## ordered In0.5Sc0.5N [P3m1], +2% [1-100] uniaxial strain, lateral dimensions fixed
PBE0 results
calculated band gap: 3.1 eV

## α-SnSe, (100) in-plane biaxial strain of -2.4%
DFT (LDA) results
remark: without LO-TO splitting
top optical phonon: 175 cm-1

## TaVMoSi6 [P2], (001) in-plane biaxial strain of +2.4%
DFT-PBE results
longest distance from Si to its first shell of neighbours: 3.341 Å
strain normal to the (001) plane: -1.030 %

## MgCuZnO3 [P3m1]
DFT-PBE results
density of states within about 0.2 eV of the Fermi level: 0.523 states/eV per atom
spin polarisation near the Fermi level: -40.33 %
largest spin moment on one atom: 0.287 μB

## Mo2SeS3 [P3m1]
GFN1-xTB (tight binding) results
remark: doubtful: it relaxed to a cell whose proportions differ from the given one's by over 8%
mean electron mass: 0.80 m_e

## Fe3Ni5 [Pmm2], (001) in-plane biaxial strain of +1%
DFT-PBEsol results
density of states within about 0.2 eV of the Fermi level: 1.029 states/eV per atom
spin polarisation near the Fermi level: -67.04 %
largest spin moment on one atom: 2.729 μB

## LuNbP2I2 [Pm]
PBE+D3(BJ) results
remark: doubtful
mean electron mass: 0.93 m_e

## Mg2SiGeO6 [Cm], under +2.25% shear between [010] and [100]
rigid-ion Morse (force field) results
energy relative to the unstrained cell: 0.300 meV/atom
shear stress: 0.463 GPa

## HfTi3O8 [P2], +3% biaxial strain in the (001) plane
DFT-r2SCAN results
volume: 11 Å³/atom

## thortveitite-type Mg2As2O7 [C2/m], -1% uniaxial strain parallel to [100]
DFT-PBE results
longest distance from As to its first shell of neighbours: 1.740 Å
mean transverse strain: 0.287 %

## ZrW2 [Fd-3m], -3.6% biaxial strain in the (001) plane
DFT-PBE results
volume: 18 Å³/atom
experimental value: unstrained ZrW2 (Fd-3m): volume 18.51 Å³/atom (diffraction)

## NbWMo2Se8 [P3m1], under 6 GPa
PBE+D3(BJ) results
volume: 18 Å³/atom